MACE-MPA-0 (machine-learned potential) predicts that tetragonal MgO₅Zn₄ (space group I4̄) (+2% biaxial strain in the (001) plane) has a volume of 12.5 Å³/atom.
PBE gives full-Heusler MnPd₂Sb a volume of 16.9 Å³/atom. Experimentally, it has a volume of 16.57 Å³/atom (diffraction).